1. orthorhombic GaSi4As [P212121]: r²SCANh high-frequency dielectric constant 10.89, lowest zone-centre optical mode frequency 57 cm^-1, ω_max(Γ) with LO–TO splitting 492 cm^-1
2. rhombohedral Th4CSe3 [R-3m]: r²SCAN modulus of elasticity in shear 46 GPa, elastic modulus 120 GPa
3. orthorhombic InS (indium(II) sulfide) [Pnnm]: r²SCAN modulus of elasticity in shear 15 GPa, elastic modulus 38 GPa
4. orthorhombic Sn2PtCaO6 [Cmmm], temperature: 300: Boltzmann equation in r²SCAN average frequency-normalised phonon linewidth at 300 K (Boltzmann transport, r2SCAN) 1.21 %, fraction of the phonon thermal conductivity carried by interband tunneling at 300 K (r2SCAN BTE) 1.29 %
5. trigonal InZn2PS2 [P3m1]: r²SCAN+rVV10 modulus of elasticity in shear 33 GPa, elastic modulus 86 GPa
6. hexagonal Y2CF2 [P63mc]: r²SCAN volume per atom 14.8 Å³/atom
7. CoScTe [F-43m]: r²SCAN+rVV10 density ρ 7.12 g/cm^3, energy above the convex hull of competing phases 141 meV per atom, cohesion energy 4.67 eV per atom
8. rhombohedral Au3GdO6 [R-3]: HSE theoretical energy gap 2.82 eV
9. hexagonal Sn3Sc5O [P63/mcm], spin-orbit: if heavy: the Boltzmann equation for a metal (on r²SCAN's electron-phonon coupling, with PBEsol's spin-orbit correction) phonon contribution to the electrical resistivity at 300 K 95.39 μΩ·cm, electrical resistivity due to phonon scattering at 300 K in the direction of highest conductivity (r²SCAN plus any spin-orbit coupling correction) 74.46 μΩ·cm, maximum-to-minimum directional resistivity ratio from r2SCAN with any spin-orbit coupling correction 1.49, electron λ_mfp(300 K) 5.0 nm, Drude momentum relaxation time of electrons at 300 K in r2SCAN, with any spin-orbit coupling correction included 19.2 fs, 300 K resistivity of 8-nm-wide square nanowires from r2SCAN, corrected for spin-orbit interaction where applicable 99.2 μΩ·cm
10. triclinic (C2H6)(CH4)(HCl)2(PBrF2) [P1]: r²SCAN+rVV10 volume per atom 13.1 Å³/atom
11. rhombohedral IrRhS3 [R-3]: HSE theoretical energy gap 1.64 eV
12. triclinic W8Al7CoY8O48 [P1], (-111) slab, spin polarization neglected: r²SCAN+rVV10 surface energy σ 1.73 J m-2
13. pseudobrookite magnesium dititanate: HSE theoretical smallest direct gap 4.55 eV [measured: band gap 3.4 eV (pseudobrookite)]
14. monoclinic SnPtSe4 [P2/c]: HSE06+D3 theoretical smallest direct gap 0.89 eV, density ρ 7.75 g/cm^3, energy above the convex hull of competing phases -17 meV per atom
15. rhombohedral BeSi2C2 [R3m]: HSE theoretical energy gap 0.66 eV
16. orthorhombic Nb3O7F [Pmmn]: HSE net spin moment 0.00 μB/atom
17. cubic ZnSnF6 (zinc hexafluorostannate) [Fm-3m]: r²SCAN theoretical energy gap 4.38 eV
18. orthorhombic SnTi3O8 [Immm]: HSE ΔEf -2.78 eV per atom
19. monoclinic CdAg4P12 [P21/c]: DD-r²SCANH with spin-orbit coupling theoretical energy gap 1.19 eV
20. orthorhombic BeGeO3 [Aem2]: r²SCAN modulus of elasticity in shear 50 GPa, elastic modulus 126 GPa
21. tetragonal BiPdW7Ti [P4/nmm]: r²SCAN, with independent particles imaginary refractive index k of the film at 365 nm 2.81, n_film(365 nm) 3.10
22. NpWO6 [P4/nmm]: r²SCAN+U (remark: without LO-TO splitting) top zone-centre optical mode 996 cm^-1
23. rhombohedral CuSbTe2 (copper antimony ditelluride) [R-3m]: r²SCAN+rVV10 ΔEf -0.07 eV per atom
24. orthorhombic AsSe (arsenic monoselenide) [Cmcm]: rev-vdW-DF2 volume per atom 21.9 Å³/atom [measured: AsSe (P21/c): volume 26.61 Å³/atom (diffraction)]